Computed values

Task: estimate the HISS result for NiAs-type TiSe (P6<sub>3</sub>/mmc) (-2% equibiaxial strain in (11-20)).
Answer: softest optical mode frequency at q = 0 (negative if unstable) 184.2 cm-1

Q: What does PET-OMAD-S (machine-learned potential) give for SnGe3S2Se2 (R3m) (at 1.5 GPa)?
A: The softest optical mode frequency at q = 0 (negative if unstable) is 46.66 cm-1.

Task: estimate the DFT-LDA result for Cs<sub>2</sub>TeO<sub>4</sub> (I-42m) (remark: without LO-TO splitting).
Answer: top zone-centre optical mode 781 cm-1

Task: estimate the DFT (PBEsol) result for BaRu<sub>2</sub>AsP (I4mm).
Answer: room-temperature resistivity 24.1 μΩ cm

Q: What does PET-OMat-S (machine-learned potential) give for ZnBiAsSe (R3m) (remark: without LO-TO splitting)?
A: The top zone-centre optical mode is 216 cm-1.

Q: What does DFT (PBEsol) give for In<sub>3</sub>N<sub>2</sub>P (P3m1) (under uniaxial strain of +3% in the [11-20] direction) (remark: without LO-TO splitting)?
A: The top zone-centre optical mode is 528 cm-1.

Q: What does optB88-vdW give for the titanium selenide TiSe<sub>2</sub> (P6<sub>3</sub>mc) (+1.6% equibiaxial strain in (0001)) (remark: without LO-TO splitting)?
A: The top zone-centre optical mode is 288 cm-1.

Q: What does SevenNet-l3i5 (machine-learned potential) give for Bi4O7 (P-1) (+3% biaxial strain in the (100) plane, other dimensions held)?
A: The strain energy E<sub>s</sub> is 15.20 meV/atom and the average in-plane normal stress (+ tensile, − compressive) is 4.504 GPa.

Task: estimate the r²SCAN+D3(BJ) result for BiSbAlS<sub>4</sub>Br (Cm).
Answer: mean atomic volume 23.4 Å³/atom

Q: What does PET-MAD-S 1.6+D3(BJ) (machine-learned potential) give for Hg<sub>2</sub>AsI<sub>2</sub> (P-1) (under 6 GPa)?
A: The mean atomic volume is 27.7 Å³/atom.

Task: estimate the r2SCAN meta-GGA result for wulfenite (PbMoO4) (I41/a) (at 12 GPa).
Answer: mean atomic volume 13.2 Å³/atom
In experiments on PbMoO4 (I41/a) at ambient pressure, the volume is 14.90 Å³/atom (diffraction).

Task: estimate the HSE06 hybrid DFT result for TaMoSi<sub>2</sub>As<sub>2</sub> (P4mm).
Answer: enthalpy of formation -0.46 eV atom⁻¹